First-principles data

1. cubic La₂O₃ (space group Ia3̄, cubic), Ti substitutional on La (site 2 of 2), 1 out of 16: PBE a 11.29 Å, mean dopant–neighbour distance over the 6 closest atoms 2.175 Å, change in cell volume per atom -2.947 %
2. MnMgGe (space group P4/nmm, tetragonal): PBEsol a 3.828 Å, cell parameter along the c axis 6.442 Å, mass density 5.344 g/cm^3, nearest-neighbor distance averaged over all atoms 2.556 Å, shortest interatomic distance 2.446 Å; vs experiment: a = 3.97, c = 6.552 Å (diffraction)
3. GaIn₃S₆ (space group R3, rhombohedral), Ge substitutional on In (site 3 of 3), 1 out of 9: PBEsol a 6.439 Å, cell parameter along the c axis 17.32 Å, mean dopant–neighbour distance over the 6 closest atoms 2.548 Å, change in cell volume per atom -0.736 %
4. α-WSi₂, Al substitutional on Si, 1 out of 18: PBE a 3.228 Å, cell parameter along the c axis 7.906 Å, mean dopant–neighbour distance over the 10 closest atoms 2.653 Å, change in cell volume per atom 0.574 %
5. PdAsP (space group Cc, monoclinic), Ag substitutional on Pd, with 12.5% silver: LDA a 6.882 Å, b 6.025 Å, cell parameter along the c axis 6.018 Å, mean dopant–neighbour distance over the 4 closest atoms 2.442 Å, change in cell volume per atom 1.097 %
6. NiIrLaAs₂ (space group Cmme, orthorhombic), Co substitutional on Ni, 1 out of 6: PBE a 6.143 Å, b 6.161 Å, cell parameter along the c axis 9.747 Å, mean dopant–neighbour distance over the 4 closest atoms 2.467 Å, change in cell volume per atom -0.042 %
7. Al₂GaSb₃ (space group Imm2, orthorhombic): PBEsol a 4.348 Å, b 13.05 Å, cell parameter along the c axis 6.150 Å
8. SnHfS₄ (space group P3m1, trigonal), Cl substitutional on S (site 3 of 4), 1 out of 16: r2SCAN+D3(BJ) a 3.631 Å, cell parameter along the c axis 11.88 Å, mean dopant–neighbour distance over the 3 closest atoms 2.653 Å, change in cell volume per atom -0.593 %
9. Mo₂WC₃ (space group P6̄m2, hexagonal), Cr substitutional on Mo, 1 out of 8: r2SCAN a 2.902 Å, cell parameter along the c axis 8.436 Å, mean dopant–neighbour distance over the 6 closest atoms 2.151 Å, change in cell volume per atom -1.474 %
10. CdZn2O3 (space group P63mc), As substituting for O (next to 3 Cd and 1 Zn), 1 in 18: r2SCAN a 3.341 Å, cell parameter along the c axis 16.99 Å, mean dopant–neighbour distance over the 4 closest atoms 2.499 Å, change in cell volume per atom 2.964 %
11. Laves phase CsBi2 (space group Fd-3m), Cd substituting for Bi, 1 in 16: PBE a 9.812 Å, mean dopant–neighbour distance over the 6 closest atoms 3.472 Å, change in cell volume per atom -0.292 %
12. CaCu2SnSe4 (space group I-4), Co substituting for Cu (site 1 of 2), 1 in 8: PBEsol a 5.848 Å, cell parameter along the c axis 11.88 Å, mean dopant–neighbour distance over the 4 closest atoms 2.333 Å, change in cell volume per atom 0.018 %
13. Cu₅Sn₂Te₇ (space group C2, monoclinic), In substitutional on Cu (site 2 of 3), with 20% indium: PBEsol a 13.77 Å, b 6.172 Å, cell parameter along the c axis 9.794 Å, mean dopant–neighbour distance over the 4 closest atoms 2.830 Å, change in cell volume per atom 7.827 %
14. Ag₂Pd (space group C2/m, monoclinic): PBEsol a 4.881 Å, b 8.465 Å, cell parameter along the c axis 4.874 Å, mass density 11.27 g/cm^3, nearest-neighbor distance averaged over all atoms 2.809 Å, angle between the a and c axes of the conventional cell 109.5 degrees
15. ZrHfSi₂O₈ (space group I4̄m2, tetragonal), N substitutional on O (site 1 of 2), with 12.5% nitrogen: PBE a 6.689 Å, cell parameter along the c axis 6.060 Å, mean shortest interatomic distance from the doping site 1.727 Å, change in cell volume per atom 1.901 %
16. VGe₃ (space group Pm3̄n, cubic), Hf substitutional on vanadium, with 25% hafnium: PBEsol a 5.079 Å, mean dopant–neighbour distance over the 12 closest atoms 2.910 Å, change in cell volume per atom 3.894 %
17. Zr₂HfN₃ (space group I4/mmm, tetragonal): r2SCAN a 3.224 Å, cell parameter along the c axis 13.73 Å
18. CdBr₂ (space group P4̄m2, tetragonal): PBE+D3(BJ) a 4.122 Å, cell parameter along the c axis 5.871 Å, mass density 4.530 g/cm^3, nearest-neighbor distance averaged over all atoms 2.626 Å, mean separation ⟨d⟩ between bromine and its 2 closest neighbors 2.626 Å; vs experiment: CdBr2 (R-3m): density = 5.19 g/cm³ (298 K)
19. Bi3Sb3Se4Te5, sheet: LDA a 4.148 Å, b 21.57 Å, nearest-neighbor distance averaged over all atoms 2.920 Å, thickness d from the bottommost to the topmost atom 7.205 Å, mean separation ⟨d⟩ between bismuth and its 6 closest neighbors 3.017 Å
20. Nb2AlN3 (space group C2/m), S substituting for N (next to 3 Al and 3 Nb), 1 in 18: PBEsol a 10.47 Å, b 2.963 Å, cell parameter along the c axis 8.690 Å, mean dopant–neighbour distance over the 6 closest atoms 2.347 Å, change in cell volume per atom 3.306 %
21. Cd4SSeTe2 (space group Pm), Sb substituting for S, 1 in 4: PBEsol a 7.255 Å, b 4.414 Å, cell parameter along the c axis 7.649 Å, mean dopant–neighbour distance over the 4 closest atoms 2.739 Å, change in cell volume per atom 1.667 %
22. Bi₃SbSe₃Te₃, freestanding sheet: PBEsol a 4.200 Å, b 7.288 Å, nearest-neighbor distance averaged over all atoms 2.915 Å, thickness d from the bottommost to the topmost atom 7.438 Å, mean separation ⟨d⟩ between bismuth and its 6 closest neighbors 3.055 Å
23. stannite-type SnZnCu₂Se₄, S substitutional on Se, 1 out of 16: PBEsol a 5.654 Å, cell parameter along the c axis 11.27 Å, mean dopant–neighbour distance over the 4 closest atoms 2.341 Å, change in cell volume per atom -0.928 %
24. Sn₃GeSi₂N₈ (space group Pm, monoclinic): PBEsol a 7.983 Å, b 3.192 Å, cell parameter along the c axis 8.048 Å